Within r²SCAN shifted to the HSE06 gap, tetragonal AlMgNaH6 (P42nm) is found to have a refractive index at long wavelengths of 1.83, an electronic permittivity of 3.36, a refractive index at 589 nm of 1.88, a birefringence at long wavelengths of 0.017, a birefringence at 589 nm of 0.017 and a Abbe number of 23.

Within r²SCAN shifted to the HSE06 gap, Li6Hf2ZrN6 (P-31m) is found to have an onset of direct absorption at 1 per μm of 3.69 eV, a computed onset above band gap of 0.82 eV, an onset of direct absorption at 10 per μm of 3.79 eV, a direct absorption at 589 nm of 0.00 per μm and an efficiency of an ideal solar cell 0.5 μm thick by direct absorption of 0.5 %.

Within HSE06 hybrid DFT, triclinic C20H20Cl2N2O4 (P-1) is found to have a computed least direct gap of 2.65 eV and a computed band gap with spin-orbit coupling of 2.65 eV.

monoclinic V2CdO6 (C2/m) was studied in HSE06 hybrid DFT, where its computed least direct gap equals 4.15 eV and its computed band gap with spin-orbit coupling equals 4.14 eV.

Within HSE06 hybrid DFT, rhombohedral BaHgSe2O6 (R-3) is found to have a computed least direct gap of 4.12 eV, a computed band gap with spin-orbit coupling of 3.87 eV and a computed least direct gap with spin-orbit coupling of 4.12 eV.

triclinic KAsO3 (P-1) was studied in r2SCAN meta-GGA, where its volume equals 17.6 Å³ per atom. As measured, KAsO3 (P21/c) has a volume of 17.18 Å³/atom (100 K, diffraction).

orthorhombic TaNa3S4 (Fdd2) was studied in r2SCAN meta-GGA, where its electron density of states mass equals 1.5 m_e, its effective density of conduction states at 300 K equals 4.4e+19 per cm³, its distance to the next conduction band equals 0.04 eV, its hole mass equals 14 m_e, its hole density of states mass equals 7.9 m_e and its effective density of valence states at 300 K equals 5.6e+20 per cm³.

Within r²SCAN+U, tetragonal ULiF5 (I41/a) is found to have an other spins edge below the valence band top of 3.26 eV and an other spins edge above the conduction band bottom of 1.09 eV.

tetragonal Bi2MgEuRb2 (P-4m2) was studied in r²SCAN+rVV10, where its largest spin moment within a sphere equals 6.89 μB.

Within r²SCAN+rVV10, triclinic C11H12ClN3O (P-1) is found to have an energy of formation of -0.20 eV per atom.

Within r²SCAN shifted to the HSE06 gap, K2LiNbO4 (P21/c) is found to have a refractive index at long wavelengths of 1.73, an electronic permittivity of 2.98, a refractive index at 589 nm of 1.75, a birefringence at long wavelengths of 0.012, a birefringence at 589 nm of 0.013 and a Abbe number of 41.

cubic Fe4WTa (F-43m) was studied in r2SCAN meta-GGA, where its states at Fermi level with spin-orbit coupling equals 0.58 per eV per atom and its cohesive energy with spin-orbit coupling equals 5.57 eV/atom.

Within r2SCAN meta-GGA, Mo3FePtN (P213) is found to have an electrons per atom (filled shells, Mo 4d) of 5.0, a band centre from the Fermi level (filled shells, Mo 4d) of -3.04 eV, an electrons per atom (filled shells, Fe 3d) of 6.5, a band centre from the Fermi level (filled shells, Fe 3d) of -3.17 eV, an electrons per atom (filled shells, Pt 5d) of 8.8 and a band centre from the Fermi level (filled shells, Pt 5d) of -4.30 eV.

cubic IrCa6Ba2 (Fm-3m) was studied in r2SCAN meta-GGA, where its plasma frequency equals 2.32 eV, its rms Fermi velocity equals 3.24 ×10⁵ m/s, its resistivity times mean free path equals 32.4 ×10⁻¹⁶ Ω m² and its spin polarisation of current equals -45 %.

monoclinic Ta4CTe5 (C2/m) was studied in r2SCAN meta-GGA, where its states at Fermi level with spin-orbit coupling equals 0.33 per eV per atom.

Within r²SCAN with spin–orbit coupling, monoclinic TlPH2Se2 (C2/m) is found to have a valence spin splitting of 0.00 meV, a valence spin splitting coefficient α of 0.00 eV Å, a conduction spin splitting of 0.00 meV and a conduction spin splitting coefficient α of 0.00 eV Å.